DFT results

Measurements on Pd3Mn (I4/mmm) find a volume of 14.83 Å³/atom (diffraction). r2SCAN meta-GGA gives ZrAl3-type Pd3Mn a cell volume per atom of 14.9 Å^3/atom. r2SCAN meta-GGA gives Sc5Pt2 intermetallic in Ibam, #72 a cell volume per atom of 20.5 Å^3/atom. Experiment gives LiPN2 (I-42d) a volume of 9.31 Å³/atom (diffraction). r2SCAN meta-GGA predicts that LiPN2 in I-42d, #122 has a cell volume per atom of 9.3 Å^3/atom. r2SCAN meta-GGA predicts that zinc chromium nitride (ZnCrN2) in Pna2_1, #33 has a cell volume per atom of 11.2 Å^3/atom.